{"formula": "AgIn", "sg": "#156", "case": "uniaxial strain ε = -0.8% along [0001]", "xc": "DFT (PBE)", "remark": "doubtful", "electronic density of states near the Fermi level (within about 0.2 eV) [states/eV per atom]": 0.326}
{"formula": "CoNiSn2", "sg": "#51", "xc": "SevenNet-0 (machine-learned potential)", "remark": "without LO-TO splitting", "highest optical phonon frequency at Γ [cm-1]": 214}
{"formula": "CaScNH2", "sg": "#187", "xc": "PBE0", "theoretical electronic band gap [eV]": 2.4}
{"formula": "TaMoN2", "sg": "#187", "xc": "MACE-MPA-0 (machine-learned potential)", "B0 [GPa]": 380}
{"formula": "TiGe", "sg": "P-3m1", "xc": "DFT-LDA", "theoretical electronic band gap [eV]": 0.0}
{"formula": "BeIBr", "sg": "#46", "case": "(001) plane strained biaxially by -3.6%", "xc": "r2SCAN+D3(BJ)", "maximum distance from I to its first-shell neighbors [Å]": 2.405, "strain component in the direction normal to (001) [%]": 3.137}
{"formula": "CsLiCoF4", "sg": "#123", "case": "4.5 GPa", "xc": "r2SCAN+rVV10", "largest on-site spin moment [Bohr magnetons]": 2.498}
{"formula": "InScO3", "sg": "#12", "xc": "rSCAN", "directional harmonic mean hole mass ⟨1/mh*⟩⁻¹ [m₀]": 2.729}
{"formula": "cubic BaTiO3", "sg": "Pm-3m", "case": "+2% uniaxial strain along [111]", "xc": "DFT (PBEsol)", "theoretical electronic band gap [eV]": 1.7, "experiment": "unstrained BaTiO3 (Pm-3m): band gap 3.41 eV (thermal gap from high-temperature equilibrium conductivity (above 600 C), conductivity minimum vs PO2)"}
{"formula": "Ga2AsN", "sg": "#160", "xc": "DFT (PBEsol)", "electronic density of states near the Fermi level (within about 0.2 eV) [states/eV per atom]": 0.141}
{"formula": "BN", "case": "sheet", "xc": "SCAN", "E_vac − E_VBM [eV]": 6.1}
{"formula": "RuIn3", "sg": "P42/mnm", "xc": "DFT (PBE)", "theoretical electronic band gap [eV]": 0.2}
{"formula": "rock-salt TaC", "sg": "Fm-3m", "case": "+1% uniaxial strain along [111]", "xc": "rev-vdW-DF2", "atomic volume [Å^3/atom]": 11, "experiment": "unstrained TaC (Fm-3m): volume 11.04 Å³/atom (diffraction)"}
{"formula": "SrPbZr2O6", "sg": "#25", "case": "2.5 GPa", "xc": "MACE-MPA-0 (machine-learned potential)", "atomic volume [Å^3/atom]": 15}
{"formula": "Co3Pd", "sg": "#44", "case": "collinear AFM, moments changing sign from one (100) plane to the next", "xc": "DFT (PBEsol)", "crystal density [g/cm^3]": 10.17, "mean distance to the closest neighbouring atom [Å]": 2.481}
{"formula": "RuMo2Pd", "sg": "P4/mmm", "xc": "DFT (PBE)", "heat of formation [eV atom⁻¹]": 0.2}